Task: estimate the PBEsol result for the (010) surface of Au3Sn2Sb (C2/c) (8.5 Å film).
Answer: N(E) within ~0.2 eV of E$_F$ 0.445 states/eV per atom

Task: estimate the TASK result for a Pd dopant on an Al site in normal spinel MgAl$_2$O$_4$ (1/16 substitution).
Answer: net magnetic moment of the simulation cell (spin only) 0.994 Bohr magnetons and maximum atom-resolved spin moment 0.592 Bohr magnetons

Q: What does HSE06 give for Pb2SSe (Fmmm)?
A: The calculated band gap is 0.83 eV.
Experimentally, PbS0.5Se0.5 (alloy, Fm-3m) has a band gap of 0.33 eV (300 K).

Task: estimate the mBEEF result for Br substituting for Cl (2-fold site) in KMnCl3 (I4/mcm) (1 in 24) (remark: doubtful: it includes the strain energy of another functional's geometry).
Answer: energy of substitution 0.49 eV

Task: estimate the r²SCAN result for a Ta dopant on a vanadium site in VW$_2$GeSi$_5$ (I4mm) (1/4 substitution).
Answer: energy of substitution 0.17 eV

Q: What does HSE06 give for Sr$_2$SnS$_3$ (C2/c)?
A: The calculated band gap is 2.53 eV.

Task: estimate the HSE06 result for the La$_3$ScO$_6$(010) surface (Amm2) (18.7 Å slab).
Answer: ⟨d$_{NN}$⟩ 2.168 Å, geometric slab thickness excluding atomic radii 17.80 Å and shortest interatomic distance d$_{min}$ 1.868 Å

Task: estimate the PET-MAD-S 1.6 (machine-learned potential) result for Mo$_3$PtSe$_2$S$_2$Te$_4$ (Cm).
Answer: volume per atom 22.8 Å³ per atom